Simulation summary

## Ni2InSb3 (space group P21/m, no. 11)
r2SCAN+rVV10 results
formation energy: -0.19 eV atom⁻¹

## Ga3S7 (space group P-1, no. 2)
r2SCAN+rVV10 results
volume per atom: 22.4 Å^3/atom

## Si2As2O7 (space group P-3, no. 147)
r2SCAN+rVV10 results
total magnetic moment per atom: 0.00 μB per atom

## tetradymite (Bi2Te2S) (space group R-3m, no. 166), no spin
r2SCAN+rVV10 results
volume per atom: 31.9 Å^3/atom
measured: Bi2Te2S (R-3m): volume = 32.48 Å³/atom (diffraction)

## GaTi2SiN5 (space group P21/c, no. 14)
r2SCAN results
crystal density: 4.60 g/cm^3
decomposition energy ΔEd (compound minus competing phases): 121 meV per atom
atomization energy per atom: 5.78 eV atom⁻¹

## LaMgTiN3 (space group Pna21, no. 33)
r2SCAN results
volume per atom: 14.9 Å^3/atom

## PtTiF4 (space group Pmma, no. 51)
r2SCAN+U results
volume per atom: 16.7 Å^3/atom

## Sr2Ge3 (space group P41212, no. 92)
r2SCAN results
total magnetic moment per atom: 0.00 μB per atom